First-principles data

With LDA, we obtain for Mn2Al2PbSi (P4mm) (spins alternating (100) planes) a volume of 15.4 Å³/atom.

Calculations on CrNbSe4 (P-6m2, hexagonal) with rev-vdW-DF2 (remark: doubtful) yield a volume of 20.3 Å³/atom.

When Al4C3 (R-3m) is measured, the volume is 11.42 Å³/atom (diffraction). Calculations on rhombohedral Al4C3 with PW91 yield a volume of 11.7 Å³/atom.

When Ta2O5 (Pmmm) is measured, the volume is 12.73 Å³/atom (diffraction). With PET-OMAD-S (machine-learned potential), we obtain for Ta2O5 (Pmmn, orthorhombic) (remark: doubtful) a volume of 13.8 Å³/atom.

Calculations on Sc2Al (P63/mmc, hexagonal) with AM05 yield a volume of 20.8 Å³/atom.

With r²SCAN+D3(BJ), we obtain for ordered PtSSe0.5Te0.5 (P3m1, trigonal) a volume of 20.7 Å³/atom.

Calculations on TiAlO3 (P63/mmc, hexagonal) with SevenNet-0 (machine-learned potential) yield a volume of 10.6 Å³/atom.

With SevenNet-0+D3(BJ) (machine-learned potential), we obtain for HfZr3O8 (I-42m) (+1% uniaxial strain along [001]) a volume of 11.5 Å³/atom.

Calculations on Fe3Al (Fm-3m, cubic) (at 2.5 GPa) with r²SCAN (remark: doubtful) yield a volume of 11.8 Å³/atom.

Calculations on Mg2CdPCl3 (P4/mmm, tetragonal) with GGA-PBE yield a volume of 21.9 Å³/atom.

When unstrained Ag (Fm-3m) is measured, the volume is 17.06 Å³/atom (diffraction). With SCC-DFTB (tight binding), we obtain for Ag (Fm-3m, cubic) (+1.5% uniaxial strain along [110]) a volume of 19.3 Å³/atom.

With r²SCAN+rVV10, we obtain for Ga3B3N4P2 (P3m1, trigonal) (at 6 GPa) a volume of 10.8 Å³/atom.

With MACE-MPA-0 (machine-learned potential), we obtain for ordered Ge0.5Si0.5O2 (C2, monoclinic) (+1.6% biaxial strain in the (001) plane) a volume of 17.0 Å³/atom.

With r²SCAN, we obtain for ScInN2 (R-3m) (+3% uniaxial strain along [0001]) a volume of 12.2 Å³/atom.

With MACE-MPA-0 (machine-learned potential), we obtain for AgO2 (Fd-3m, cubic) a volume of 16.1 Å³/atom.

Calculations on TaSnTe4 (P-6m2) with rev-vdW-DF2 yield a volume of 29.2 Å³/atom.

Calculations on SrPbH4 (P4/nmm, tetragonal) with r²SCAN+D3(BJ) yield a volume of 14.6 Å³/atom.

Calculations on NaBrF (I4/mmm, tetragonal) with PET-MAD-S 1.6+D3(BJ) (machine-learned potential) yield a volume of 18.8 Å³/atom.

With GFN1-xTB (tight binding), we obtain for Al3P2As (P3m1, trigonal) a volume of 21.5 Å³/atom.

Calculations on SnGe (F-43m) with GGA-PBEsol yield a volume of 28.6 Å³/atom.

With AM05, we obtain for ordered Mg0.5Zn0.5O (R3m, rhombohedral) (-2.25% biaxial strain in the (10-10) plane) a volume of 11.8 Å³/atom.

Calculations on NbPtSe4 (P2/m, monoclinic) with PBE+D3(BJ) yield a volume of 21.4 Å³/atom.

In experiments on MgNb2O6 (Pbcn), the volume is 11.31 Å³/atom (diffraction). With SevenNet-0 (machine-learned potential), we obtain for MgNb2O6 (P42/mnm, tetragonal) a volume of 11.9 Å³/atom.

With MACE-MPA-0 (machine-learned potential), we obtain for TaW2N3 (R32, rhombohedral) (+2% biaxial strain in the (0001) plane) a volume of 10.4 Å³/atom.